Q: What does DFT-PBE give for Pb2RuNbO6 (lead ruthenium niobium oxide) (P4/mmm, #123) (external pressure of 1.5 GPa)?
A: The net magnetization is 0.00 Bohr magnetons per atom.

Task: estimate the revPBE result for InVSe4 (indium vanadium selenide) (Cmmm, #65) (external pressure of 5 GPa).
Answer: calculated band-gap energy 0.00 eV

Q: What does HSE06@PBE give for AlBNP (P-6m2, #187) (+1% uniaxial deformation along [11-20])?
A: The calculated min. direct gap is 0.807 eV.

Task: estimate the LAK result for cubic CTa.
Answer: calculated band-gap energy 0.00 eV

Q: What does DFT-PBEsol give for Cd2SeTe (R3m, #160)?
A: The compression modulus is 47 GPa.

Q: What does GW (G₀W₀@PBE) give for Cs3HI2 (P4/mmm, #123)?
A: The calculated band-gap energy is 4.92 eV.

Task: estimate the HSE06@PBE result for BC2N (P2221) (at 4 GPa).
Answer: calculated band-gap energy 3.37 eV
Measurements on BC2N (phase not stated) at ambient pressure find a band gap of 2.0 eV.

Q: What does DFT-PBEsol give for NiCuAl2 (P4/mmm) (+1.2% biaxial strain in the (001) plane)?
A: The lattice constant a is 2.927 Å, the cell parameter along the c axis is 5.757 Å, the calculated density is 5.931 g/cm³, the mean distance to the closest neighbouring atom is 2.505 Å, the shortest Cu–neighbor distance in the first coordination shell is 2.555 Å and the longest center-to-vertex distance in the Cu coordination polyhedron is 2.555 Å.

Q: What does DFT-PBEsol give for Ge3Mo10Si3 (Fmm2, #42)?
A: The density of states within about 0.4 eV of the Fermi energy is 0.641 states/eV per atom.

Q: What does DFT-PBE give for Ta2O5 (tantalum oxide) (Pbam, #55)?
A: The calculated density is 5.838 g/cm³, the mean distance to the closest neighbouring atom is 1.869 Å, the lattice constant a is 5.784 Å, the lattice parameter b is 12.03 Å, the cell parameter along the c axis is 3.613 Å and the shortest Ta nearest-neighbor distance is 1.822 Å.
Experimentally, Ta2O5 (phase not stated) has a density of 8.2 g/cm³ (printed as specific gravity).

Task: estimate the PBEsol+D3(BJ) result for tetragonal LaOCl (P4/nmm) (+4.5% biaxial strain in the (100) plane).
Answer: calculated band-gap energy 4.10 eV

Q: What does revPBE give for GdYO2 (gadolinium yttrium oxide) (R3m, #160) (biaxial ε_∥ = +2%, (0001) plane) (remark: doubtful)?
A: The density of states within about 0.2 eV of the Fermi energy is 1.085 states/eV per atom and the spin polarization near the Fermi level is -24.61 %.

Q: What does DFT-PBEsol give for BaMnPbBi (Imm2) (+2.4% uniaxial strain along [001])?
A: The net magnetization is 0.01 Bohr magnetons per atom.

Task: estimate the rev-vdW-DF2 result for α-GeS (biaxial ε_∥ = +2.4%, (100) plane).
Answer: lattice constant a 10.48 Å, lattice parameter b 3.776 Å, cell parameter along the c axis 4.382 Å, calculated density 4.010 g/cm³, mean distance to the closest neighbouring atom 2.454 Å and shortest S–neighbor distance in the first coordination shell 2.454 Å
As measured, GeS (Pnma) has a = 10.47, b = 3.641, c = 4.297 Å (diffraction, on the paper's own axes). As measured, unstrained GeS (Pnma) has a density of 4.24 g/cm³ (single crystal, 298 K).

Q: What does DFT-PBEsol give for S5Se3Zn8 (P3m1, #156) (-1% uniaxial deformation along [1-100])?
A: The atomic volume is 20.3 Å3/atom.

Q: What does DFT (LDA) give for La2PbTiO6 (lanthanum lead titanium oxide) (R-3, #148)?
A: The calculated min. direct gap is 2.075 eV.

Task: estimate the DFT (LDA) result for Pt2SSe3 (Pm) (Pm order with 42% unlike pairs).
Answer: density of states within about 0.4 eV of the Fermi energy 0.289 states/eV per atom and relative energy vs. P2/m ordering -1.395 meV per atom

Task: estimate the DFT-PBEsol result for K2TaNbO6 (potassium tantalum niobium oxide) (P4/mmm, #123).
Answer: lattice constant a 3.988 Å, cell parameter along the c axis 7.977 Å, calculated density 5.864 g/cm³, mean distance to the closest neighbouring atom 2.157 Å, shortest Nb–neighbor distance in the first coordination shell 1.992 Å and longest center-to-vertex distance in the Nb coordination polyhedron 1.994 Å

Task: estimate the DFT-PBE result for SnSi7 (tin silicide) (Pmm2, #25).
Answer: atomic volume 22.1 Å3/atom

Task: estimate the DFT-PBE result for O6TeZn3 (R3, #146).
Answer: hole effective mass m_h* harmonically averaged over directions 1.921 mₑ

Q: What does r2SCAN+rVV10 give for A15 GeTa3 (remark: doubtful: it includes the strain energy of another functional's geometry)?
A: The formation enthalpy is -0.19 eV atom⁻¹.

Task: estimate the DFT (LDA) result for Ti4W3IrSi8 (titanium tungsten iridium silicide) (Pm, #6) (external pressure of 8 GPa).
Answer: density of states within about 0.4 eV of the Fermi energy 0.598 states/eV per atom

Q: What does DFT-PBEsol give for C14 Fe2Sc (biaxial ε_∥ = -3%, (10-10) plane)?
A: The cell parameter along the c axis is 7.684 Å, the calculated density is 6.775 g/cm³, the mean distance to the closest neighbouring atom is 2.477 Å, the shortest Fe–neighbor distance in the first coordination shell is 2.301 Å, the longest center-to-vertex distance in the Fe coordination polyhedron is 2.467 Å and the ε_⊥ (normal to the (10-10) plane) is 2.268 %.
Experimentally, Fe2Sc (P63/mmc) has a = 4.954, c = 8.104 Å (powder, energy-dispersive XRD at zero pressure).

Q: What does DFT-PBEsol give for GeO8SiSn2 (I-4, #82) ((110) plane strained biaxially by +1.6%, remaining dimensions unchanged)?
A: The mean distance to the closest neighbouring atom is 1.795 Å, the shortest Sn–neighbor distance in the first coordination shell is 2.071 Å and the longest center-to-vertex distance in the Sn coordination polyhedron is 2.311 Å.